Computed values

| compound | space group | system | functional | result | observed |
|---|---|---|---|---|---|
| Ag<sub>2</sub>PrSi<sub>2</sub> | I4/mmm, No. 139 | - | DFT-PBE | lattice parameter a 4.250 Å; lattice constant c 10.77 Å; density 7.049 g/cm3; average nearest-neighbor distance ⟨d<sub>NN</sub>⟩ 2.622 Å | a = 4.235, c = 10.68 Å (diffraction) |
| GeNb<sub>2</sub>O<sub>8</sub>Ta | Pmm2, No. 25 | at 8 GPa | DFT-PBEsol | lattice parameter a 3.459 Å; lattice constant b 3.459 Å; lattice constant c 9.947 Å; density 7.915 g/cm3; average nearest-neighbor distance ⟨d<sub>NN</sub>⟩ 2.072 Å; minimum distance from Nb to its nearest neighbors 2.035 Å | - |
| HfSe2 | P42/nmc | at 0.5 GPa | DFT-PBE | lattice parameter a 4.602 Å; lattice constant c 6.736 Å; density 7.834 g/cm3; average nearest-neighbor distance ⟨d<sub>NN</sub>⟩ 2.670 Å; minimum distance from Hf to its nearest neighbors 2.670 Å; longest center-to-vertex distance in the Hf coordination polyhedron 2.670 Å | HfSe2 (P-3m1) at ambient pressure: density 7.46 g/cm³ |
| CdLa<sub>2</sub>Si | Amm2, No. 38 | - | DFT-PBE | lattice parameter a 4.363 Å; lattice constant b 4.521 Å; lattice constant c 11.68 Å; density 6.031 g/cm3; average nearest-neighbor distance ⟨d<sub>NN</sub>⟩ 2.988 Å | - |
| Co<sub>2</sub>HfMoSi<sub>2</sub> | Pmc2<sub>1</sub>, No. 26 | - | DFT-PBE | lattice parameter a 3.688 Å; lattice constant b 7.048 Å; lattice constant c 6.217 Å; density 9.219 g/cm3; average nearest-neighbor distance ⟨d<sub>NN</sub>⟩ 2.393 Å; minimum distance from Si to its nearest neighbors 2.245 Å | - |
| calcium carbonate | Pnma, No. 62 | +0.8% biaxial strain in the (001) plane | DFT-r2SCAN | lattice parameter a 6.655 Å; lattice constant b 8.585 Å; lattice constant c 4.387 Å; density 2.652 g/cm3; average nearest-neighbor distance ⟨d<sub>NN</sub>⟩ 1.506 Å; minimum distance from C to its nearest neighbors 1.283 Å | CaCO3 (Pnma): a = 5.742, b = 4.963, c = 7.968 Å (diffraction, on the paper's own axes); unstrained CaCO3 (aragonite, Pnma): density 2.9 g/cm³ (specific gravity) |
| magnesium metatitanate | C2/m, No. 12 | +3% biaxial strain in the (001) plane | DFT-PBEsol | lattice parameter a 11.50 Å; lattice constant b 3.025 Å; lattice constant c 6.445 Å; density 3.706 g/cm3; average nearest-neighbor distance ⟨d<sub>NN</sub>⟩ 1.906 Å; minimum distance from O to its nearest neighbors 1.764 Å | unstrained MgTiO3 (hexagonal, R-3): density 3.85 g/cm³ (298 K) |
| MgZn5O6 | R3 | - | DFT-PBEsol | lattice parameter a 5.616 Å; lattice constant c 15.63 Å; density 5.219 g/cm3; average nearest-neighbor distance ⟨d<sub>NN</sub>⟩ 1.971 Å | - |
| CoFe<sub>2</sub>Ni | P4/mmm, No. 123 | -1.5% biaxial strain in the (001) plane | DFT-PBE | lattice parameter a 2.864 Å; lattice constant c 5.593 Å; density 8.299 g/cm3; average nearest-neighbor distance ⟨d<sub>NN</sub>⟩ 2.457 Å; minimum distance from Co to its nearest neighbors 2.454 Å; longest center-to-vertex distance in the Co coordination polyhedron 2.864 Å | - |
| As<sub>4</sub>In<sub>6</sub>PSb | Pm, No. 6 | -2% biaxial strain in the (001) plane | DFT-r2SCAN | lattice parameter a 7.385 Å; lattice constant b 4.261 Å; lattice constant c 10.79 Å; density 5.584 g/cm3; average nearest-neighbor distance ⟨d<sub>NN</sub>⟩ 2.608 Å; minimum distance from As to its nearest neighbors 2.590 Å | - |
| CaNi<sub>5</sub>SrZn<sub>5</sub> | Cmm2, No. 35 | - | DFT-PBE | lattice parameter a 5.319 Å; lattice constant b 9.074 Å; lattice constant c 7.965 Å; density 6.462 g/cm3; average nearest-neighbor distance ⟨d<sub>NN</sub>⟩ 2.581 Å; minimum distance from Zn to its nearest neighbors 2.473 Å | - |
| Pb<sub>3</sub>S<sub>2</sub>Se | I4/mmm, No. 139 | - | DFT-PBEsol | lattice parameter a 4.224 Å; lattice constant c 17.90 Å; density 7.950 g/cm3; average nearest-neighbor distance ⟨d<sub>NN</sub>⟩ 2.946 Å | - |
| C<sub>3</sub>GeSn<sub>2</sub> | P3m1, No. 156 | at 2 GPa | rev-vdW-DF2 | lattice parameter a 3.034 Å; lattice constant c 11.22 Å; density 6.424 g/cm3; average nearest-neighbor distance ⟨d<sub>NN</sub>⟩ 1.978 Å; minimum distance from C to its nearest neighbors 1.448 Å; longest center-to-vertex distance in the C coordination polyhedron 1.833 Å | - |
| O<sub>2</sub>PbSeSn | I4mm, No. 107 | - | DFT-PBEsol | lattice parameter a 3.723 Å; lattice constant c 12.61 Å; density 8.301 g/cm3; average nearest-neighbor distance ⟨d<sub>NN</sub>⟩ 2.380 Å; minimum distance from Sn to its nearest neighbors 2.146 Å; longest center-to-vertex distance in the Sn coordination polyhedron 2.146 Å | - |
| CoScSi | Pnma, No. 62 | -0.75% uniaxial strain along [100] | DFT-PBEsol | lattice parameter a 6.341 Å; lattice constant b 3.957 Å; lattice constant c 6.758 Å; density 5.170 g/cm3; average nearest-neighbor distance ⟨d<sub>NN</sub>⟩ 2.425 Å; minimum distance from Sc to its nearest neighbors 2.681 Å | CoScSi (Pnma): a = 6.401 Å (powder, Guinier X-ray diffraction, on the paper's own axes) |
| Ge<sub>5</sub>Si<sub>6</sub>Sn | P3m1, No. 156 | +1% uniaxial strain along [0001] | DFT-PBEsol | lattice parameter a 3.963 Å; lattice constant c 19.75 Å; density 4.020 g/cm3; average nearest-neighbor distance ⟨d<sub>NN</sub>⟩ 2.422 Å; minimum distance from Ge to its nearest neighbors 2.417 Å; longest center-to-vertex distance in the Ge coordination polyhedron 2.546 Å | - |